Calculated properties

According to r2SCAN+U, Ba4FeTaO8 in Cmmm has a bulk modulus B_0 of 111 GPa. According to r2SCAN+rVV10, AgCuHgSiS4 in I-4 has a shear modulus G of 21 GPa and a Young's modulus E of 58 GPa. At the DFT (r2SCAN) level, orthorhombic CrV₂Ti in Immm shows a volume per atom of 14 Å³/atom. According to r2SCANh, tetragonal ordered Mg₀.₅Hg₀.₅Te in I4̄2d has a calculated E_gap of 1.7 eV. According to DFT (r2SCAN), Fe8Co2Ga in R3m has a shear modulus G of 85 GPa and a Young's modulus E of 221 GPa. According to DFT (r2SCAN), the (001) surface of tetragonal NbHfC₂ in I4₁/amd has a work function Φ of 3.5 eV. According to G₀W₀@r2SCAN, rhombohedral Mo₃Te₄ in R3̄ has a Fermi-level band narrowing in r2SCAN-based single-shot GW of 1 %, an occupied bandwidth from G₀W₀ on top of r²SCAN of 5.22 eV and a quasiparticle residue Z_F at the Fermi surface in G₀W₀ starting from r2SCAN of 0.674. At the DFT (r2SCAN) level, CaTa4O11 in P6322 shows a volume per atom of 13 Å³/atom. Experiment gives it a volume of 12.84 Å³/atom (diffraction). At the strained cells' stresses (r2SCAN) level, Mg4ZnSe5 in Cmc21 (temperature: 900, bands: hse06, carriers: holes, doping: 19) shows a longitudinal elastic modulus (AMSET input) of 78 GPa. At the Ziman's formula (on r2SCAN's electron-phonon coupling, with PBEsol's spin-orbit correction) level, hexagonal TaLaSi₃ in P6₃/mmc shows a d ln ρ_e-ph/dT at room temperature (r2SCAN, SOC-corrected where applicable) of 0.393 % per K. At the hybrid DFT (HSE06) level, orthorhombic AgPS in Pnma shows a calculated smallest valence-to-conduction band separation at the same k-point of 1.08 eV. At the PBE0 level, Mg3Nb2O8 in Cmce shows a net magnetic moment μ of 0.0 μ_B/atom. At the DFT (r2SCAN) level, cubic MnTb₂Se₄ in Fd3̄m shows a formation energy per atom of -1.8 eV per atom. According to G₀W₀@r2SCAN, orthorhombic PtSrGe₂ in Cmcm (start: r²SCAN) has a G0W0 electron lifetime at 2 eV of 11.9 fs, an electron inelastic mean free path λ at 2 eV in the G0W0 approximation of 5.0 nm, a hot-hole lifetime at 2 eV (G0W0) of 7.7 fs, a hole λ_inel (2 eV, G₀W₀) of 3.1 nm and an electron inelastic mean free path λ at 5 eV in the G0W0 approximation of 1.1 nm. At the r2SCAN+DMFT at 600 K with a fixed double counting, paramagnetic, with an assumed rate for phonons level, hexagonal Fe₄DyB in P6/mmm shows a Seebeck coefficient S of the paramagnetic phase at T = 600 K from DMFT of -2 μV/K. According to DFT (r2SCAN), monoclinic ZrSc₄O in C2/c has a ρ_calc of 3.99 g/cc, an E_compound − E_competing phases of 25 meV/atom, an atomization energy per atom of 5.16 eV per atom and a DOS at the Fermi level of 0.92 per eV per atom.